Task: estimate the r²SCAN+D3(BJ)-ATM result for Ca4AuAgN2 (space group Amm2).
Answer: ΔEf -0.9 eV atom⁻¹

Task: estimate the vdW-DF-cx result for M-YTaO4.
Answer: ΔEf -3.5 eV atom⁻¹
Experimentally, YTaO4 (C2/c) has a formation enthalpy of -2067 kJ/mol (powder, 298 K, oxide melt solution calorimetry).

Q: What does r²SCAN+D3(BJ) give for VS2N3Cl2 (space group P-1) (remark: doubtful)?
A: The ΔEf is -0.4 eV atom⁻¹.

Task: estimate the PBEsol result for MgRuNiGa (space group #216).
Answer: ΔEf -0.2 eV atom⁻¹

Task: estimate the PBEsol result for Pb2ZnSnSe2Te2 (space group #2).
Answer: ΔEf -0.3 eV atom⁻¹

Q: What does PET-OMat-S (machine-learned potential) give for ordered CsRbK0.5Na0.5As (space group #156)?
A: The ΔEf is -0.3 eV atom⁻¹.

Task: estimate the HSE06 result for ordered Ba0.75Sr0.25Po (space group #221).
Answer: ΔEf -1.8 eV atom⁻¹

Q: What does PET-MAD-S 1.6 (machine-learned potential) give for Mo3S2Se4 (space group Cm) (remark: doubtful: it includes the strain energy of another functional's geometry)?
A: The ΔEf is -0.8 eV atom⁻¹.